(001) clinoenstatite-type MgGeO$_3$ surface, 7.7 Å thin film by GGA-PBE => calculated direct band gap 1.822 eV; vs lab value: bulk MgGeO3 (Pbca): optical gap = 5.68 eV (polycrystal, 295 K, diffuse reflectance)
CdAs (Pbca), (010) surface, 3.9 Å film by GGA-PBEsol => average nearest-neighbor distance 2.563 angstrom, film thickness t from the outermost nuclear positions 2.031 angstrom, minimum nearest-neighbour distance 2.539 angstrom
trigonal W$_3$MoS$_5$Se$_3$ (P3m1), As replacing Se (As$_\text{Se}$) (site 1 of 3), site fraction 1/9 by SevenNet-0+D3(BJ) (machine-learned potential) => ΔE$_{sub}$ 0.91 eV
alumotantite (AlTaO$_4$), neutral Ta antisite on the Al site (Ta$_\text{Al}$), simulation box of 48 atoms by HSE06@PBE => calculated largest spacing between adjacent energy levels near the Fermi level 3.808 eV, calculated energy of the lowest unoccupied state relative to the highest occupied state 0.923 eV